According to PET-OMat-S (machine-learned potential), HfV2O6 (space group #5) has a K0 of 9 GPa.
At the EAM (force field) level, Co3Fe (space group P-3m1) shows an arithmetic mean of the Voigt and Reuss shear moduli of 51.75 GPa, a Young's modulus E in the Hill approximation of 140.6 GPa, a C11 of 238.5 GPa, a C12 of 156.5 GPa, a C13 of 97.68 GPa and a C33 of 306.7 GPa.
At the BLYP level, Al2PAs (space group #156) ((0001)-plane biaxial strain: -0.75%) shows a calculated Eg (direct) of 2.459 eV.
At the PET-OMAD-S (machine-learned potential) level, Ag3Hg3Sn2 (space group Pmm2) (remark: without LO-TO splitting) shows a highest-frequency Γ mode without LO–TO splitting of 144 cm-1.
At the rev-vdW-DF2 level, 1T-nickel ditelluride (space group #164) shows a volume per atom of 23 Å³/atom. Experimentally, it has a volume of 22.94 Å³/atom (diffraction).
According to PBEsol, rhombohedral Sb (space group R-3m) (at 6 GPa) has an avg. Fermi velocity vF of 6.962 10⁵ m/s and a melting point of 689.2 K. As measured, Sb (alpha (grey), rhombohedral, R-3m) at ambient pressure has a melting point of 630.5 °C.
According to PBE, In2GaSb3N6 (space group #8) has a volume per atom of 19 Å³/atom.
According to LDA, fluorite-type nickel disilicide (-1.6% strain applied along the [001] axis) has an electronic DOS in a window of about ±0.2 eV centered on the Fermi energy of 0.292 states/eV per atom, an avg. Fermi velocity vF of 6.650 10⁵ m/s, an E_strained − E_unstrained of 0.695 meV atom⁻¹ and a uniaxial stress (tension positive) of -1.310 GPa.
According to PET-OMat-S (machine-learned potential), PdInSn (space group #38) has a formation enthalpy of -0.3 eV/atom.
At the PET-OMat-S (machine-learned potential) level, SnGe7Si2 (space group #160) shows a volume per atom of 24 Å³/atom.
According to PBE, cubic perovskite lanthanum aluminate (-1% strain applied along the [110] axis) has an E_strained − E_unstrained of 1.132 meV atom⁻¹ and a uniaxial stress (tension positive) of -3.361 GPa.
At the PBE level, AuGa2 (space group #123) shows a volume per atom of 19 Å³/atom. In the lab, AuGa2 (Fm-3m) shows a volume of 18.57 Å³/atom (diffraction).
According to PBE, Li2HfWO6 (space group #5) ([001] axis strained by +1.6%, remaining dimensions unchanged) (remark: doubtful) has an effective mass of electrons of 4.18 m_0.
At the PBE level, RuNi2Ga (space group Fm-3m) shows a formation enthalpy of 0.0 eV/atom.
At the PBE level, MgHg3Ge2Se8 (space group #5) ((001)-plane biaxial strain: +0.8%) shows an orientationally averaged effective hole mass (harmonic average) of 0.241 m_0, an E_strained − E_unstrained of 0.594 meV atom⁻¹ and an average in-plane normal stress (+ tensile, − compressive) of 0.479 GPa.
According to PBE, TaNbC2 (space group Pmmn) (on the lattice of TaNbN2) has an electronic DOS in a window of about ±0.2 eV centered on the Fermi energy of 0.316 states/eV per atom.
According to PBE0, Hg4SSe2Te (space group #156) (constrained to the Cd4SSe2Te lattice) has a calculated E_gap of 0.7 eV.
At the PBEsol level, SrInP (space group #187) shows an electronic DOS in a window of about ±0.2 eV centered on the Fermi energy of 0.415 states/eV per atom and an avg. Fermi velocity vF of 5.459 10⁵ m/s.
According to SevenNet-0 (machine-learned potential), SiO2 (silica) (space group #180) ((0001)-plane biaxial strain: -1.2%) has an E_strained − E_unstrained of 1.756 meV atom⁻¹ and an average in-plane normal stress (+ tensile, − compressive) of -1.674 GPa.
According to PBEsol, elpasolite Cs2NaLaCl6 (space group Fm-3m) has a lattice parameter a of 10.90 Å, a D_calc of 3.280 g/cm^3 and an average nearest-neighbor distance ⟨dNN⟩ of 2.945 Å. When it is measured, a = 10.992 Å (elpasolite (cubic K2NaAlF6 type), powder X-ray diffraction). When Cs2NaLaCl6 (elpasolite, Fm-3m) is measured, the density is 3.26 g/cm³ (single crystal, Ce-doped).
According to PBE, a two-dimensional (2D) nanosheet of GeBi2Te4 (uniaxially strained in-plane by +1.6%, normal to a shortest lattice vector, remaining dimensions unchanged) has an E_strained − E_unstrained of 1.310 meV atom⁻¹, a uniaxial stress as force per unit width (positive for tension) of 1.260 N/m and an orientationally averaged effective hole mass (harmonic average) of 0.656 m_0.
According to HSE06+D3(BJ)-ATM, Ba2ScTaO6 (space group P4/mmm) (-3.6% biaxial strain in the (001) plane) has a calculated Eg (direct) of 2.660 eV. In the lab, unstrained Ba2ScTaO6 (Fm-3m) shows a band gap of 4.66 eV (powder, diffuse reflectance).
At the SevenNet-l3i5 (machine-learned potential) level, face-centered cubic barium shows a volume per atom of 64 Å³/atom. Experimentally, Ba (Im-3m) has a volume of 62.50 Å³/atom (5 K, diffraction).
According to PBE, Sr2TiSnO6 (space group P4/mmm) has a C33 of 295.4 GPa and a C44 of 91.32 GPa.
According to PBE, TiTa2Si6 (space group #21) has a volume per atom of 14 Å³/atom.
According to PBE, fcc Ir (space group Fm-3m) has a volume per atom of 14 Å³/atom. In experiments on it, the volume is 14.15 Å³/atom (diffraction).
At the MACE-MPA-0 (machine-learned potential) level, Cr7MoN8 (space group #8) ((001)-plane biaxial strain: -0.75%) shows a volume per atom of 8 Å³/atom.
At the r²SCAN level, La2Y2Si3 (space group #187) shows a volume per atom of 32 Å³/atom.
According to LDA, orthorhombic vanadium pentoxide (space group #59) ((100)-plane biaxial strain: +3%) (remark: doubtful: it relaxed to a cell whose proportions differ from the given one's by over 8%) has an orientationally averaged effective hole mass (harmonic average) of 2.049 m_0, an E_strained − E_unstrained of 9.816 meV atom⁻¹ and an average in-plane normal stress (+ tensile, − compressive) of 4.339 GPa.
According to PBE, MgSe (magnesium selenide) (space group #186) has a lattice parameter a of 4.242 Å, a c of 34.53 Å, a D_calc of 3.187 g/cm^3, an average nearest-neighbor distance ⟨dNN⟩ of 2.594 Å, a shortest Mg–neighbor distance in the first coordination shell of 2.591 Å and a longest Mg–X distance (X = first-shell neighbor) of 2.597 Å. Experimentally, MgSe (phase not stated) has a density of 4.21 g/cm³.
According to PBE, Al4Ga4P5As3 (space group Cm) has a volume per atom of 22 Å³/atom.
According to PBEsol, K3Re2OBr10 (space group #139) (-3% strain applied along the [001] axis) (remark: doubtful: the average over energy may be far from the value at the Fermi level itself, and can even change the other way) has an electronic DOS in a window of about ±0.4 eV centered on the Fermi energy of 0.334 states/eV per atom and a near-EF spin polarization of -41.30 %.